Computed values

In7GaTe3Se5 [P3m1], at 1.5 GPa | HSE06+D3 | calculated min. direct gap 0.711 eV
Al5InSbAs5 [P3m1], at 4 GPa | HSE06 | calculated min. direct gap 1.442 eV | median of the energy distribution of optical transitions 5.234 eV
PdCaO3 [P6_3/mmc], at 12 GPa | HSE06 | calculated min. direct gap 3.369 eV | directional harmonic mean hole mass ⟨1/mh*⟩⁻¹ 2.014 m₀
thallium(I) telluride [P-3m1], +4.5% biaxial strain in the (0001) plane, other dimensions held | HSE06 | calculated min. direct gap 1.122 eV | mean in-plane normal stress in the tension-positive convention 1.455 GPa
sodium hexafluorotantalate [Fm-3m] | DD-r²SCANH | calculated min. direct gap 13.08 eV
Si3Ge7 [I-4m2] | PBEsol | calculated min. direct gap 0.269 eV
RhRb3H6 [Fm-3m], at 3 GPa | HSE06 | calculated min. direct gap 4.847 eV | median of the energy distribution of optical transitions 9.063 eV
CdNaF3 [R3c], +2% uniaxial strain along [11-20], other dimensions held | HSE06 | calculated min. direct gap 5.472 eV | median of the energy distribution of optical transitions 14.86 eV | E_strained − E_unstrained 1.145 meV/atom | applied uniaxial stress (σ > 0 for tension) 1.692 GPa
C18H8N4O2 [C2/m], at 1.5 GPa | DD-r²SCANH | calculated min. direct gap 3.646 eV
iridium pernitride [P2_1/c], +1% uniaxial strain along [010] | HSE12s | calculated min. direct gap 1.775 eV
SiGeO4 [I-4] | QSGW | calculated min. direct gap 9.800 eV | median of the energy distribution of optical transitions 17.35 eV
Ba2SnTe3 [P-3m1] | HSE06 | calculated min. direct gap 1.961 eV | isotropic shear modulus μ (Hill approximation) 19.03 GPa | Young's modulus (Voigt–Reuss–Hill average) 47.66 GPa | single-crystal elastic constant C11 55.30 GPa | single-crystal elastic constant C12 15.10 GPa | single-crystal elastic constant C13 24.69 GPa
beta-tellurium dioxide | HSE06+D3 | calculated min. direct gap 3.448 eV; vs expt.: optical gap = 3.7 eV (optical absorption)
C10H6B2F4N4 [C2/m] | GW (G0W0 from r²SCAN) | calculated min. direct gap 6.765 eV
CH3N3O2Se [P-1], at 4 GPa | DSH | calculated min. direct gap 6.871 eV
tetragonal STO [I4/mcm], -2% biaxial strain in the (001) plane | PBEsol0 | calculated min. direct gap 4.244 eV; vs expt.: unstrained SrTiO3 (perovskite, I4/mcm): band gap = 3.26 eV (single crystal, 3 K, optical absorption)
Cu2SrO2 [I4_1/amd] | HSEsol | calculated min. direct gap 3.224 eV; vs expt.: band gap = 3.2 eV (p-type)
SnLa2Br2 [P-3m1] | HSE12s | calculated min. direct gap 0.646 eV
Cd4ZnSe5 [I-4] | TPSSh | calculated min. direct gap 1.506 eV
In3NaSb2Te2 [P-4m2] | B3LYP | calculated min. direct gap 1.138 eV
Sb4N6O [Pnnm] | HSE06 | calculated min. direct gap 2.477 eV | isotropic shear modulus μ (Hill approximation) 24.78 GPa | Young's modulus (Voigt–Reuss–Hill average) 66.46 GPa | Poisson's ratio from the Hill-averaged bulk and shear moduli 0.341 | polycrystalline P-wave velocity 4.972 km/s | transverse wave speed cT in a polycrystalline solid 2.441 km/s
Sn2HfBaO6 [P4mm] | r²SCANh | calculated min. direct gap 4.262 eV
Hf2Al2O7 [C2/m] | DD-RSH-CAM | calculated min. direct gap 7.045 eV
InSbF6 [C2/m] | r2SCAN | calculated min. direct gap 3.895 eV
C22H12N2O2S [P-1], at 4 GPa | HSE06+D3(BJ) | calculated min. direct gap 1.227 eV | directional harmonic mean hole mass ⟨1/mh*⟩⁻¹ 2.478 m₀
IBr3 [P-1], at 3 GPa | DD-r²SCANH | calculated min. direct gap 1.872 eV
carbon tetraiodide [I-42m], +1.6% uniaxial strain along [110] | HSE06+D3 | calculated min. direct gap 2.141 eV
Pb2BO3Br [P321] | vdW-DF3-opt2 | calculated min. direct gap 3.318 eV; vs expt.: band gap = 3.33 eV (UV absorption edge)
Sn2CaTe3 [P-3m1], -1% biaxial strain in the (0001) plane | r2SCAN | calculated min. direct gap 0.827 eV
C7H3F2N [P2_1/m], at 1.5 GPa | HSE06+D3 | calculated min. direct gap 4.402 eV | directional harmonic mean hole mass ⟨1/mh*⟩⁻¹ 2.599 m₀
AlGaY2N4 [C2/m], +1% uniaxial strain along [010] | HSE06 | calculated min. direct gap 2.779 eV | E_strained − E_unstrained 0.437 meV/atom | applied uniaxial stress (σ > 0 for tension) 1.234 GPa
C2H18HgN2O12S2 [P-1], at 1 GPa | HSE06+D3(BJ) | calculated min. direct gap 5.471 eV | directional harmonic mean hole mass ⟨1/mh*⟩⁻¹ 3.194 m₀